Q: What does PET-MAD-S 1.6 (machine-learned potential) give for B5P3As2 (space group C2, No. 5)?
A: The lowest ω_opt(Γ) (< 0 if imaginary) is 223.3 cm⁻¹.

Q: What does DFT-r2SCAN give for La4Zn3 (space group R-3)?
A: The atomic volume is 27.3 Å^3/atom.

Q: What does PET-MAD-S 1.6 (machine-learned potential) give for CV2 (space group P-3m1, No. 164) (uniaxial strain ε = +2.4% along [0001])?
A: The atomic volume is 10.9 Å^3/atom.
In the lab, unstrained CV2 (Pbcn) shows a volume of 10.99 Å³/atom (diffraction).

Task: estimate the WC result for CuBaO2 (space group Cmmm, No. 65) (uniaxial [010] strain of +1.6%, laterally clamped).
Answer: E(ε) − E(0) 3.045 meV per atom and uniaxial normal stress (compression negative) 3.960 GPa

Q: What does DFT-HSE06 give for Ga2Ni3IrCo2 (space group P-4m2, No. 115) (remark: doubtful: it includes the strain energy of another functional's geometry)?
A: The formation energy is -0.32 eV atom⁻¹.

Q: What does DFT-HSE06 give for GaAl2InSb3As (space group Pm, No. 6)?
A: The formation energy is -0.27 eV atom⁻¹.

Task: estimate the r²SCAN+D4 result for kyanite (Al2SiO5) (uniaxial [100] strain of -2.4%, laterally clamped).
Answer: calculated energy gap 6.88 eV
As measured, unstrained Al2SiO5 (kyanite, P-1) has a band gap of 9.4 eV (300 K, normal-incidence specular reflectance).

Task: estimate the MS0 result for Pd4MnSc5 (space group P4/mmm, No. 123) (AFM stacking of FM (110) layers) (remark: doubtful: it includes the strain energy of another functional's geometry).
Answer: E − EFM (FM-initialized reference) -16.95 meV per Mn atom

Task: estimate the rev-vdW-DF2 result for GaAlSe3 (space group Cmc21).
Answer: direction-averaged hole mass mh (harmonic mean) 0.632 m_0

Q: What does PET-MAD-S 1.6 (machine-learned potential) give for CdZnRu4Y6 (space group P4/mmm, No. 123) (at 2 GPa)?
A: The atomic volume is 20.6 Å^3/atom.

Task: estimate the PET-OMat-S (machine-learned potential) result for Pt4Co5Ti (space group P4/mmm, No. 123) (remark: without LO-TO splitting).
Answer: highest-frequency Γ mode without LO–TO splitting 213 cm⁻¹

Task: estimate the MS2 result for Nb2SC MAX phase (space group P63/mmc, No. 194).
Answer: formation energy -0.89 eV atom⁻¹